DFT results

BaYPd₂Ga₂ (P3̄m1, trigonal) by PET-MAD-S 1.6 (machine-learned potential) => G_H 21.29 GPa, Hill-averaged Young's modulus 57.41 GPa, C11 108.5 GPa, C12 54.94 GPa, C13 48.47 GPa, C33 68.17 GPa
PtCuZn (I4mm, tetragonal) by PET-OMat-S (machine-learned potential) => G_H 46.34 GPa, Hill-averaged Young's modulus 126.5 GPa, C11 206.1 GPa, C12 126.3 GPa, C13 148.1 GPa, C33 159.2 GPa
Ti4Mg3 (P6/mmm) by PET-MAD-S 1.6 (machine-learned potential) => G_H 26.74 GPa, Hill-averaged Young's modulus 71.97 GPa, C11 119.2 GPa, C12 60.12 GPa, C13 50.26 GPa, C33 141.2 GPa
Zr₂NbCo₆Sn₃ (Immm, orthorhombic) by PET-OMat-S (machine-learned potential) => G_H 64.30 GPa, Hill-averaged Young's modulus 168.7 GPa, Poisson's ratio (Hill) 0.312, v_L (polycrystal) 5.136 km s⁻¹, aggregate shear-wave velocity V_S 2.684 km s⁻¹, elastic Debye temperature θ_D 360.3 K
MgZn₂HgTe₄ (Pm, monoclinic) by PET-OMat-S (machine-learned potential) => G_H 15.95 GPa, Hill-averaged Young's modulus 41.77 GPa, Poisson's ratio (Hill) 0.309, v_L (polycrystal) 3.234 km s⁻¹, aggregate shear-wave velocity V_S 1.699 km s⁻¹, elastic Debye temperature θ_D 177.2 K
KNaI2Cl4 (P-1) by PET-MAD-S 1.6 (machine-learned potential) => G_H 4.88 GPa, Hill-averaged Young's modulus 12.84 GPa, highest Γ-point phonon frequency of the simulation cell 263.8 1/cm, Poisson's ratio (Hill) 0.315, v_L (polycrystal) 2.544 km s⁻¹, aggregate shear-wave velocity V_S 1.323 km s⁻¹
La₂Sn₃SiSb₂ (Fmmm, orthorhombic) by DFT-PBEsol => G_H 29.27 GPa, Hill-averaged Young's modulus 76.44 GPa, highest Γ-point phonon frequency of the simulation cell 163.1 1/cm, Poisson's ratio (Hill) 0.306, v_L (polycrystal) 3.771 km s⁻¹, aggregate shear-wave velocity V_S 1.994 km s⁻¹
V₄TiC₄ (I4/m, tetragonal) by PET-OMAD-S (machine-learned potential) => G_H 152.5 GPa, Hill-averaged Young's modulus 377.8 GPa, C11 469.1 GPa, C12 121.5 GPa, C13 106.3 GPa, C33 565.5 GPa
Mg₃HgZn₄Te₈ (P3m1, trigonal) by PET-MAD-S 1.6 (machine-learned potential) => G_H 15.23 GPa, Hill-averaged Young's modulus 40.58 GPa, C11 62.59 GPa, C12 30.57 GPa, C13 24.48 GPa, C33 78.68 GPa
MnSi₂ (manganese disilicide) (P6₄22, hexagonal) by HISS (remark: doubtful) => G_H 74.32 GPa, Hill-averaged Young's modulus 168.3 GPa, C11 155.0 GPa, C12 21.39 GPa, C13 30.42 GPa, C33 224.4 GPa
FrAgO₂ (Cmcm, orthorhombic) by DFT-PBEsol => G_H 10.45 GPa, Hill-averaged Young's modulus 27.96 GPa, highest Γ-point phonon frequency of the simulation cell 583.0 1/cm, Poisson's ratio (Hill) 0.337, v_L (polycrystal) 2.638 km s⁻¹, aggregate shear-wave velocity V_S 1.307 km s⁻¹
GaAlPSb (Pmm2, orthorhombic) by PET-MAD-S 1.6 (machine-learned potential) => G_H 35.82 GPa, Hill-averaged Young's modulus 90.21 GPa, Poisson's ratio (Hill) 0.259, Vickers hardness (empirical model) 5.408 GPa, v_L (polycrystal) 5.108 km s⁻¹, aggregate shear-wave velocity V_S 2.911 km s⁻¹
Y4Pt3Pd (P4/mmm) by PET-OMat-S (machine-learned potential) => G_H 37.00 GPa, Hill-averaged Young's modulus 99.25 GPa, C11 152.6 GPa, C12 83.54 GPa, C13 76.76 GPa, C33 158.5 GPa
GaAl3P3N (Pmm2) by PET-OMAD-S (machine-learned potential) => G_H 49.35 GPa, Hill-averaged Young's modulus 127.0 GPa, Poisson's ratio (Hill) 0.286, Vickers hardness (empirical model) 7.451 GPa, v_L (polycrystal) 7.296 km s⁻¹, aggregate shear-wave velocity V_S 3.992 km s⁻¹
MgBeZnTe3 (P3m1) by PET-MAD-S 1.6 (machine-learned potential) => G_H 21.19 GPa, Hill-averaged Young's modulus 54.76 GPa, C11 75.50 GPa, C12 27.45 GPa, C13 23.82 GPa, C33 94.55 GPa
HgSc₂SeTe₃ (P1, triclinic) by PET-OMat-S (machine-learned potential) => G_H 6.43 GPa, Hill-averaged Young's modulus 16.95 GPa, Poisson's ratio (Hill) 0.318, v_L (polycrystal) 2.213 km s⁻¹, aggregate shear-wave velocity V_S 1.143 km s⁻¹, elastic Debye temperature θ_D 115.1 K
SrSnS₂ (Pm, monoclinic) by DFT-PBEsol => G_H 20.25 GPa, Hill-averaged Young's modulus 52.77 GPa, Poisson's ratio (Hill) 0.303, v_L (polycrystal) 4.040 km s⁻¹, aggregate shear-wave velocity V_S 2.147 km s⁻¹
Cd₅ZnSe₂S₂Te₂ (Cm, monoclinic) by PET-MAD-S 1.6+D3(BJ) (machine-learned potential) => G_H 15.55 GPa, Hill-averaged Young's modulus 42.35 GPa, highest Γ-point phonon frequency of the simulation cell 295.3 1/cm, E_mix (ref. Cd₅ZnSe₄Te₂ and Cd₅ZnS₄Te₂, both Cm) -0.337 meV atom⁻¹, Poisson's ratio (Hill) 0.362, v_L (polycrystal) 3.624 km s⁻¹
tetragonal PTO by DFT-PBEsol => G_H 46.91 GPa, Hill-averaged Young's modulus 118.1 GPa, C11 250.6 GPa, C12 104.8 GPa, C13 75.36 GPa, C33 51.92 GPa; vs experiment: Young's modulus = 81 GPa (298 K), C11 = 235 GPa (single crystal, Brillouin scattering), C12 = 101 GPa (Brillouin scattering), C13 = 99 GPa (single crystal, Brillouin scattering), C33 = 60 GPa (single crystal, Brillouin scattering)
BeCu2SnSe4 (I-4) by SevenNet-0 (machine-learned potential) => G_H 19.84 GPa, Hill-averaged Young's modulus 53.80 GPa, C11 81.01 GPa, C12 54.11 GPa, C13 52.76 GPa, C33 78.70 GPa
Ba₃Hf₃Sb₅P (Cm, monoclinic) by SevenNet-l3i5 (machine-learned potential) => G_H 21.31 GPa, Hill-averaged Young's modulus 55.56 GPa, highest Γ-point phonon frequency of the simulation cell 274.2 1/cm, E_mix (ref. BaHfP₂ and BaHfSb₂, both R3̄m) -20.94 meV atom⁻¹, Poisson's ratio (Hill) 0.304, v_L (polycrystal) 3.284 km s⁻¹
Al6N5P (P31m) by PET-OMAD-S (machine-learned potential) => G_H 93.07 GPa, Hill-averaged Young's modulus 235.5 GPa, C11 302.8 GPa, C12 119.4 GPa, C13 89.07 GPa, C33 303.7 GPa
Zr3Mn3Co3SiGe2 (Imm2) by DFT-PBEsol => G_H 93.39 GPa, Hill-averaged Young's modulus 243.0 GPa, highest Γ-point phonon frequency of the simulation cell 318.6 1/cm, E_mix (ref. ZrMnCoGe and ZrMnCoSi, both F4̄3m) -0.438 meV atom⁻¹, Poisson's ratio (Hill) 0.301, v_L (polycrystal) 6.274 km s⁻¹
In3Ga2AsSb4 (R3m) by DFT-PBEsol => G_H 23.54 GPa, Hill-averaged Young's modulus 60.61 GPa, C11 81.57 GPa, C12 32.36 GPa, C13 27.36 GPa, C33 90.87 GPa